Compound & Space group & System & Theory & Remark & Result & experimental value \\
\hline
ZrSn2HfO8 & I-4 & - & DFT (PBEsol) & doubtful: it includes the strain energy of another functional's geometry & formation energy per atom -2.6 eV per atom & - \\
ZrN & P63/mmc & -0.5% biaxial strain in the (0001) plane & DFT (PBE) & - & length of lattice vector a 3.178 angstrom; cell parameter along the c axis 5.508 angstrom; density 7.255 g/cm³; ⟨d_NN⟩ 2.294 angstrom; shortest N–X distance (X in the first shell) 2.294 angstrom; longest N bond length in the first coordination shell 2.294 angstrom & unstrained ZrN (Fm-3m): density = 7.35 g/cm³ (theoretical full density) \\
SiC & R3̄m, no. 166 & - & DFT-LDA & without LO-TO splitting & highest-frequency Γ mode without LO–TO splitting 923 1/cm & SiC (3-layer polytype, F-43m): highest zone-centre phonon = 795 cm⁻¹ (Raman) \\
AlH₃ & R3̄c, no. 167 & -2% uniaxial deformation along [0001] & GW (G0W0 from PBE) & - & theoretical band-gap energy 4.4 eV & unstrained AlH3 (R-3c): optical gap = 3.72 eV (powder, UV-vis diffuse reflectance absorption edge) \\
Ga₂Te₅ & I4/m, no. 87 & - & DFT (PBEsol) & without LO-TO splitting & highest-frequency Γ mode without LO–TO splitting 227 1/cm & - \\
Pb₂Hg₃Zn₃S₈ & P3m1, no. 156 & - & PET-OMAD-S (machine-learned potential) & without LO-TO splitting & highest-frequency Γ mode without LO–TO splitting 321 1/cm & - \\
cubic ZnSe & - & - & PBE+U & - & cell volume per atom 24 Å³/atom & volume = 22.76 Å³/atom (diffraction) \\
BaSiN2 & R3m & on the lattice of PbSiN2 & PBE+D3(BJ) & - & ⟨d_NN⟩ 1.916 angstrom; average Ba-site bond length (3 nearest neighbors) 2.407 angstrom & - \\